Simulation summary

r2SCAN run on L12 MnPt3 finished: net magnetization = 1.2 Bohr magnetons per atom [experiment: saturation moment per atom = 1.01 μB]
WC run on LiSbSe2 (#166) finished: bulk elastic modulus = 46 GPa
LDA run on SiSn (#160) finished: density of electronic states g(E) within roughly 0.2 eV on either side of the Fermi level = 0.133 states/eV per atom
SevenNet-0 (machine-learned potential) run on CoNi7Ge4Si4 (#6), under biaxial strain of +1% in the (010) plane finished: energy difference ΔE with respect to the unstrained lattice = 0.426 meV atom⁻¹, mean biaxial stress (tension positive) = 0.521 GPa
PBE+D3 run on Si3C2Ge (Cmc21) finished: computed electronic band gap = 0.0 eV
r2SCAN run on SnC3 (P-4m2), +1.6% uniaxial strain along [001] (remark: doubtful: the gap is so narrow that the bands may be crossed or inverted) finished: computed minimum direct energy gap = 0.645 eV
LDA run on Zn4SSe2Te (#82) finished: harmonic mean of the directional hole effective masses = 0.198 m_0
MACE-MPA-0 (machine-learned potential) run on Cd4HfSnO8 (#10), under biaxial strain of +1% in the (010) plane finished: energy difference ΔE with respect to the unstrained lattice = 2.089 meV atom⁻¹, mean biaxial stress (tension positive) = 2.481 GPa
MACE-MPA-0 (machine-learned potential) run on TiIrSi2 (#123) (remark: doubtful: it relaxed to a cell whose proportions differ from the given one's by over 8%) finished: average volume per atom = 13 A^3/atom
LDA run on GaTe, 2D sheet, ε_biax = +0.5% in plane finished: conduction band minimum below the vacuum level = 3.6 eV
PBE run on TaNb3Co8 (#160), uniaxial [0001] strain of -0.8% finished: average volume per atom = 13 A^3/atom
PBE run on hexagonal CuS, uniaxial [0001] strain of +1.2% finished: density of electronic states g(E) within roughly 0.4 eV on either side of the Fermi level = 0.322 states/eV per atom, energy difference ΔE with respect to the unstrained lattice = 1.059 meV atom⁻¹, uniaxial stress σ (positive in tension) = 1.719 GPa
PBE run on NaSb3O9 (#191) finished: density of electronic states g(E) within roughly 0.4 eV on either side of the Fermi level = 0.509 states/eV per atom
PET-OMAD-S (machine-learned potential) run on BaAlSi (#187) finished: average volume per atom = 27 A^3/atom
PBEsol run on CoNiGeSi (Pmm2), -1.5% uniaxial strain along [100] finished: net magnetization = 0.1 Bohr magnetons per atom
HSE06@PBE run on AlCl3, 2D sheet, ε_biax = +3% in plane finished: computed minimum direct energy gap = 6.783 eV